Computed values

## Ga$_{2}$Te$_{5}$ [I4/m], +1.5% [100] uniaxial strain
HSE12 results
computed min. direct gap: 1.961 eV
strain-induced change in total energy: 0.836 meV per atom
stress along the uniaxial loading direction (positive for tension): 0.528 GPa
observed: Ga2Te5 (I4/m): smallest direct gap = 1.36 eV (film, optical absorption corrected for scattering)

## Ba$_{4}$Cu$_{3}$Au [P-6m2]
PBEsol results
DOS within ~0.4 eV of E$_{F}$: 0.762 states/eV per atom
shear modulus (VRH average): 8.43 GPa
VRH Young's modulus: 22.05 GPa
largest normal-mode wavenumber at the simulation cell's Brillouin-zone center: 166.0 cm-1
mixing energy relative to BaCu and BaAu in the P63/mmc structure: -15.96 meV per atom
Voigt-Reuss-Hill Poisson ratio ν$_{VRH}$: 0.308

## Ga$_{3}$AlN$_{3}$P [R3m]
HLE17 results
computed band gap: 0.49 eV

## Ca2MnO3 [Immm]
BLYP results
average volume per atom: 13.5 A^3/atom

## MgCu$_{2}$GeTe$_{4}$ [I-42m], (001) plane strained biaxially by +1.5%
r²SCAN results
average volume per atom: 28.8 A^3/atom

## Sc$_{2}$HfAu [P4/mmm]
HSE06 results
remark: without LO-TO splitting
top zone-centre optical mode: 218 cm-1

## Mo2SnPb3 [Fmm2]
HSE06 results
polycrystalline longitudinal elastic wave velocity v$_{l}$: 4.358 km/s
polycrystalline transverse sound velocity: 2.614 km/s
Debye characteristic temperature from elastic data: 308.2 K

## MnFeZnAl$_{3}$ [I4/mmm]
PBEsol results
elastic tensor component C$_{13}$: 110.9 GPa
elastic tensor component C$_{33}$: 160.5 GPa
elastic tensor component C$_{44}$: 113.8 GPa
maximum atom-resolved spin moment: 1.290 μB
Voigt-Reuss-Hill Poisson ratio ν$_{VRH}$: 0.289
polycrystalline longitudinal elastic wave velocity v$_{l}$: 6.380 km/s

## LaAl2LuO6 [P3m1]
mTASK results
electron band mass: 0.43 m_e

## HfMnAu4 [C2/m], +1.5% shear strain between [010] and [100]
HISS results
DOS within ~0.2 eV of E$_{F}$: 0.253 states/eV per atom
DOS spin polarization near E$_{F}$: 15.40 %
maximum atom-resolved spin moment: 4.614 μB
strain-induced change in total energy: 0.987 meV per atom
tangential stress: 1.187 GPa

## FeNi$_{2}$Te$_{4}$ [C2/m], at p = 7.5 GPa
r²SCAN results
remark: doubtful: the average over energy may be far from the value at the Fermi level itself, and can even change the other way
DOS within ~0.2 eV of E$_{F}$: 0.697 states/eV per atom

## Ir$_{4}$Cd$_{4}$AlB [C2/m]
r²SCAN results
lowest zone-center optical phonon frequency (negative if imaginary): 75.51 cm-1